DFT results

Within DFT (r2SCAN), Y7Pt3 in P63mc is found to have a stiffness matrix element C11 of 101 GPa, a stiffness matrix element C12 of 54.0 GPa, a stiffness matrix element C13 of 46.7 GPa, a stiffness matrix element C33 of 79.0 GPa and a stiffness matrix element C44 of 14.9 GPa.
Within r2SCAN+rVV10, BaK2Br6 in P-1, #2 is found to have a nearest-neighbour Br–Br distance of 2.46 Å, a nearest-neighbour bond length d(Ba–Br) of 3.19 Å and a nearest-neighbour bond length d(K–Br) of 3.21 Å.
AlCu2Ba2F12 in P-1, #2 was studied in DFT (r2SCAN), where its m_h* (∥ a) equals 5.3 m0.
Within DFT (r2SCAN), TiTaNbRh in P4mm is found to have an interband contribution to ε_2 at 3 eV of 17 and an interband contribution to ε_2 at 5 eV of 12.
Within DFT (r2SCAN), alpha-Ho2Si2O7 is found to have a Pugh's ratio B/G of 2.46, a longitudinal sound velocity of 5.83 km s⁻¹, a transverse sound velocity of 2.99 km s⁻¹, a Debye-averaged speed of sound of 3.35 km s⁻¹, a Debye temperature θ_D of 439 K and an amorphous limit of the lattice thermal conductivity of 1.3 W m-1 K-1.
Within r2SCAN+U, LiCrVP2O10H2 in P1, #1 is found to have a nearest-neighbour bond length d(H–O) of 0.98 Å, a nearest-neighbour bond length d(P–O) of 1.51 Å, a nearest-neighbour bond length d(V–O) of 1.86 Å, a nearest-neighbour bond length d(Li–O) of 1.90 Å and a nearest-neighbour bond length d(Cr–O) of 1.93 Å.
Cs2GeTe4 in Pnma, #62 was studied in r2SCAN+rVV10, where its splitting of the top two valence bands equals 0.00 eV.
Within DFT (r2SCAN), LiSrRu2O8 in C2/m is found to have an EFG tensor eigenvalue V_zz for Li of -0.06 ×10²¹ V/m², a Li-site field-gradient asymmetry parameter of 0.54, a Li quadrupolar coupling constant C_Q (absolute value) of 0.062 MHz, a highest zero-field quadrupole resonance frequency of the Li nuclei of 0.033 MHz, an EFG tensor eigenvalue V_zz for Sr of -8.65 ×10²¹ V/m² and a Sr-site field-gradient asymmetry parameter of 0.31.
Zn2MgSr6 in Immm, #71 was studied in DFT (r2SCAN), where its average Bader volume of Sr equals 31.6 Å3, its average Bader volume of Mg equals 70.7 Å3 and its average Bader volume of Zn equals 52.2 Å3.
Within r2SCAN+rVV10, C6H8ClNO in P21/c, #14 is found to have a V/N of 9.5 A^3/atom. Experimentally, C6H8ClNO (P21/c) has a volume of 9.85 Å³/atom (173 K, diffraction).
Within DFT (r2SCAN), rhombohedral HoOF is found to have a B_0 of 157 GPa.
AlTlLi2O4 in I-42m, #121 was studied in DFT (r2SCAN), where its formation energy relative to the convex hull equals 37 meV per atom, its atomization energy per atom equals 4.61 eV per atom, its D_calc equals 5.59 g/cc and its ΔE_f with SOC equals -2.079 eV per atom.